Simulation summary

## Ba4HfTi3O12 [I4mm]
r2SCAN results
net spin moment: 0.0 Bohr magnetons per atom

## orthorhombic zinc germanium nitride, atoms: as cut
G0W0@r²SCAN results
theoretical E_g^QP (G₀W₀): 3.50 eV
experiment: band gap = 3.42 eV (powder)

## NaSbSe2 [R-3m, No. 166]
r2SCAN results
E_form of the lowest-energy stoichiometric antisite pair: -0.13 eV

## CaGdMg2 [Fm-3m]
r²SCAN+rVV10 results
modulus of rigidity (G): 24 GPa
modulus of elasticity: 58 GPa

## TbPt2CuGa2(001) slab [Cmmm, No. 65], sites: 2
RPA, on RPBE's structures results
RPA adsorption energy of CO: -1.23 eV

## ordered CaSe0.5S0.5(100) slab [P-4m2, No. 115]
r²SCAN+rVV10 results
surface energy: 0.6 J m-2

## LiSn4Te5 [I4/mmm, No. 139]
r²SCAN+rVV10 results
modulus of rigidity (G): 19 GPa
modulus of elasticity: 50 GPa

## ZnGe15Si16S48 [P1, No. 1]
HSE06 results
theoretical VBM–CBM gap: 2.9 eV

## Al8SnO14 [Pmc2_1, No. 26]
r2SCAN results
formation enthalpy: -3.0 eV atom⁻¹

## Pt6ZnIn [Fm-3m]
r2SCAN results
average formation energy E_f for a vacancy set: 1.16 eV

## Sc3Se(201) slab [Pnma, No. 62]
r2SCAN results
E_vac − E_F: 3.3 eV

## MnRh2O4 [Fd-3m], (331) surface
r²SCAN+U results
surface energy: 1.8 J m-2

## ZrNb2C3 [Immm, No. 71]
r2SCAN results
CO adsorption energy using the regularized-restored SCAN (r²SCAN) functional: -0.752 eV

## Mg8Hg3ZrS12 [P1, No. 1]
r2SCAN results
formation enthalpy: -1.2 eV atom⁻¹

## ordered SrHf0.875Zr0.125N2 [C2/m, No. 12]
r²SCANh results
ρ: 8.24 g/cc
energy relative to competing phases: 13 meV atom⁻¹

## HoMgIn(10-10) slab [P-62m, No. 189]
r2SCAN results
surface energy: 1.2 J m-2